First-principles data

We ran DFT (PBEsol) on a neutral v<sub>As</sub> center (next to 1 Ga and 3 In) in Ga<sub>5</sub>InAs<sub>2</sub>Sb<sub>4</sub> (P3m1) (36-atom cell) and found that its calculated gap between the highest occupied and lowest unoccupied levels is 0.000 eV.
When a sheet of ZnPS3 (C2/m) (2 layers) is calculated with HSE06@PBE, the calculated band gap E<sub>g</sub> is 3.3 eV. When bulk ZnPS3 (C2/m) is measured, the band gap is 3.4 eV.
We ran DFT-LDA on HfBa<sub>2</sub>O<sub>4</sub> (001) (I4/mmm) (6.8 Å film) (remark: doubtful: it includes the strain energy of another functional's geometry) and found that its γ<sub>surf</sub> is 0.8 J m-2.
When Zn substituting for Cu in CuInO2 (C2/m) (under +0.75% of biaxial strain in the (11-20) plane, 1 in 9) is calculated with MACE-MPA-0 (machine-learned potential), the energy of substitution is -0.6 eV.
When Fe<sub>8</sub>CN (Fm-3m) is calculated with DFT (PBE), the heat of formation is 0.0 eV/atom.
When the (11-20) surface of BiAs (R3m) (4.2 Å film) is calculated with DFT (PBEsol), the electron work function is 4.2 eV.
When A-type Y<sub>2</sub>O<sub>3</sub> (11-20) (P-3m1) (5.5 Å film) is calculated with DFT (PBE), the ionization energy is 3.8 eV.
When FeB-type HfSi (001) (Pnma) (12.9 Å film) is calculated with DFT-LDA, the calculated band gap E<sub>g</sub> is 0.0 eV.